Simulation summary

Mn3Pt in Pm-3m, spins up-up-down / r2SCAN+SOC (remark: doubtful: it includes the strain energy of another functional's geometry) / ΔE vs. the calculation with initially parallel spins -629.1 meV per Mn atom
BaBiCuS3 in P21/m, monoclinic / HSE06 / calculated E_gap 1.90 eV
CaEuFe4Si4 in Cmmm, orthorhombic, under biaxial strain of -3% in the (010) plane, other dimensions fixed / PBEsol / DOS spin polarization near EF -0.36 % / highest spin moment of any atom 6.517 Bohr magnetons / average in-plane stress (tensile positive) -9.783 GPa
Ar in Fm-3m, at 2 GPa / rVV10 / enthalpy difference with respect to bcc -10.65 meV per atom
CaPbAl2O5 in Cm / PBEsol / calculated density 5.896 g/cm3 / average distance from each atom to its closest neighbor 1.946 angstrom / a 7.780 angstrom / lattice constant b 14.04 angstrom / unit-cell edge length c 5.503 angstrom / lattice angle β of the conventional cell 134.4 °
CrCu6Mn in P4/mmm, tetragonal / GAM (remark: not the ground state) / electronic DOS in a window of about ±0.2 eV centered on the Fermi energy 0.414 states/eV per atom / DOS spin polarization near EF -47.22 % / highest spin moment of any atom 3.932 Bohr magnetons
TaSnPtS6 in P3m1 / r2SCAN+rVV10 / electronic DOS in a window of about ±0.2 eV centered on the Fermi energy 0.222 states/eV per atom
Au4MnNb5 in P4/mmm, tetragonal / optB86b-vdW (remark: doubtful: it includes the strain energy of another functional's geometry) / ΔHf -0.10 eV atom⁻¹
TeZn in P6422, hexagonal, -1.2% equibiaxial strain in (11-20) / WC / average volume per atom 25.5 Å3/atom [experimental value: unstrained TeZn (F-43m): volume 28.22 Å³/atom (diffraction)]
CrRbSe2 in R-3m, rhombohedral, FM configuration / LDA / highest spin moment of any atom 2.861 Bohr magnetons
beta-Ge2Mo / OFR2 / ΔHf -0.12 eV atom⁻¹
ordered Cd0.25Zn0.75Se0.75Te0.25 in R3m, rhombohedral / DD-RSH-CAM / calculated E_gap 1.97 eV